MoSSe [P6$_{3}$mc] by PBE+D3(BJ) -> mean atomic volume 18.4 A^3/atom
GaAlSc$_{2}$N$_{4}$ [Cm] by WC -> mean atomic volume 10.2 A^3/atom
KAu4Ge2 [I4/mcm] by DFT-PBE -> mean atomic volume 22.7 A^3/atom
Ti3SnO8 [R-3] by DFT-PBE -> mean atomic volume 10.2 A^3/atom
TiMn2B6 [R-3m] by r2SCAN+rVV10 (remark: doubtful) -> mean atomic volume 8.2 A^3/atom
Ni$_{4}$GeSi$_{3}$ [Pmm2] by WC -> mean atomic volume 11.8 A^3/atom
AlBN2 [P3m1] by DFT-PBE -> mean atomic volume 8.4 A^3/atom
Ga$_{3}$Pt$_{2}$ [P-3m1] by DFT-PBEsol -> mean atomic volume 16.3 A^3/atom [expt.: volume = 15.95 Å³/atom (diffraction)]
SnZrSSe$_{3}$ [Cm] by PBE+D3(BJ) -> mean atomic volume 24.5 A^3/atom
Al$_{2}$Ga$_{2}$InAs$_{5}$ [Imm2] by DFT (LDA) -> mean atomic volume 23.3 A^3/atom
GaInScYN$_{4}$ [P2/m] by SevenNet-l3i5 (machine-learned potential) -> mean atomic volume 12.4 A^3/atom
Al$_{2}$PSb [P-4m2] by r2SCAN+D3(BJ) -> mean atomic volume 24.3 A^3/atom
Ge [P4$_{3}$2$_{1}$2] by DFT-PBE -> mean atomic volume 21.6 A^3/atom [expt.: volume = 20.45 Å³/atom (diffraction)]
GaInSe$_{2}$ [R3m] by PBE+D3(BJ) -> mean atomic volume 26.7 A^3/atom
Ti2NbN3 [I4/mmm] by PET-OMat-S (machine-learned potential) -> mean atomic volume 10.2 A^3/atom
Ti$_{4}$NiCoRh$_{2}$ [P4/mmm] by DFT-PBEsol -> mean atomic volume 13.7 A^3/atom
NbAs [I4$_{1}$md] by DFT (LDA) -> mean atomic volume 16.9 A^3/atom [expt.: volume = 17.39 Å³/atom (diffraction)]
ZnMgO$_{2}$ [P3m1] by DFT-PBEsol -> mean atomic volume 11.9 A^3/atom
GaAlSb2 [P-4m2] by DFT-PBEsol -> mean atomic volume 28.9 A^3/atom
ZnMgAg [Cmcm] by DFT-r2SCAN -> mean atomic volume 17.8 A^3/atom
CdI2-type MgCl$_{2}$ by PBEsol+D3(BJ) -> mean atomic volume 20.9 A^3/atom [expt.: volume = 22.68 Å³/atom (diffraction)]
alpha-Ga2O3 [R-3c] by DFT-PBE -> mean atomic volume 10.1 A^3/atom [expt.: Ga2O3 (C2/m): volume = 10.44 Å³/atom (273 K, diffraction)]
BiTlF$_{4}$ [P-42$_{1}$m] by DFT-PBE -> mean atomic volume 22.6 A^3/atom
Na$_{4}$SeS [P4/mmm] by DFT-PBEsol -> mean atomic volume 24.2 A^3/atom
BN [P-6m2] by rVV10 -> mean atomic volume 9.1 A^3/atom [expt.: BN (F-43m): volume = 5.91 Å³/atom (diffraction)]
InGaBAl3N6 [Cm] by PET-OMat-S (machine-learned potential) -> mean atomic volume 10.8 A^3/atom
KNaTeO3 [P3, No. 143] by MACE-MPA-0 (machine-learned potential) -> mean atomic volume 18.4 A^3/atom
Sc3B2AlN6 [Cm] by MACE-MPA-0 (machine-learned potential) -> mean atomic volume 12.0 A^3/atom
LuSiGeNbO$_{8}$ [I-4m2] by SevenNet-l3i5 (machine-learned potential) -> mean atomic volume 11.6 A^3/atom
Al$_{4}$PAs$_{3}$ [I-42m] by MACE-MPA-0 (machine-learned potential) -> mean atomic volume 22.7 A^3/atom
TaNb2N3 [Amm2] by DFT-PBEsol -> mean atomic volume 10.6 A^3/atom
Hf$_{3}$CN$_{2}$ [I4/mmm] by PET-OMAD-S (machine-learned potential) -> mean atomic volume 11.7 A^3/atom